PET-OMAD-S (machine-learned potential) predicts that GaAl2N3 (space group P-3m1, #164) (+1.2% shear strain between [0001] and [1-100]) has a mean κ_lat (T = 300 K) of 16.78 W/m-K, a lattice contribution to the thermal conductivity normal to the c axis at room temperature of 17.73 W/m-K, a c-axis κ_lat at room temperature of 14.87 W/m-K and a directionally averaged lattice thermal conductivity at room temperature without isotope scattering of 16.89 W/m-K.
r2SCAN predicts that NaLiMgSe2 (space group P3m1) has a mean κ_lat (T = 300 K) of 2.750 W/m-K, a lattice contribution to the thermal conductivity normal to the c axis at room temperature of 3.424 W/m-K, a c-axis κ_lat at room temperature of 1.401 W/m-K and a directionally averaged lattice thermal conductivity at room temperature without isotope scattering of 2.792 W/m-K.
r2SCAN gives InN (space group F-43m) a mean κ_lat (T = 300 K) of 117.8 W/m-K and a directionally averaged lattice thermal conductivity at room temperature without isotope scattering of 119.4 W/m-K. As measured, InN (P63mc) has a thermal conductivity of 1.2 W/(cm K).
PET-OMat-S (machine-learned potential) gives Cu2ZnSnS4 (space group I-4, #82) (+1.2% biaxial strain in the (001) plane) a mean κ_lat (T = 300 K) of 6.657 W/m-K, a lattice contribution to the thermal conductivity normal to the c axis at room temperature of 6.772 W/m-K, a c-axis κ_lat at room temperature of 6.426 W/m-K and a directionally averaged lattice thermal conductivity at room temperature without isotope scattering of 6.710 W/m-K. As measured, unstrained Cu2ZnSnS4 (I-4) has a thermal conductivity of 4.72 W/(m K) (300 K) and a thermal conductivity of 5.1 W/(m K) (single crystal, 295 K, 3-omega method).